First-principles data

With LDA, we obtain for Sc2ZnTiO6 (R-3) a formation energy of -3.3 eV/atom.

Calculations on Cl4Rb3Tl (I4/mmm, no. 139) ((100) in-plane biaxial strain of +3%) with rev-vdW-DF2 yield a volume of 37 Å³/atom.

Calculations on NbW3 (Pm-3n, no. 223) with MACE-MPA-0 (machine-learned potential) yield a formation energy of 0.2 eV/atom.

With r2SCAN, we obtain for BaAlCu2 (R3m) (on the lattice of BaMgCu2) a mean distance to the nearest neighbour of 2.736 Å and a mean distance from the Al site to its 6 nearest neighbours of 2.557 Å.

With HSE06, we obtain for Ca2GeSe4Sn (P2/m, no. 10) (remark: without LO-TO splitting) a highest zone-center phonon frequency of 219 cm-1.

Calculations on FeNbTi2V2 (C2/m, no. 12) ((100) in-plane biaxial strain of -1.5%) with HSE06 yield a volume of 15 Å³/atom.

With PBEsol, we obtain for wurtzite AlN (P63mc) (-1.2% biaxial strain in the (10-10) plane) a volume of 10 Å³/atom. When unstrained AlN (P63mc) is measured, the volume is 10.43 Å³/atom (diffraction).

With PET-OMat-S (machine-learned potential), we obtain for Mg2SnTe2Se2 (P2) (at 6 GPa) a lowest optical phonon at the zone centre (negative if imaginary) of 38.94 cm⁻¹.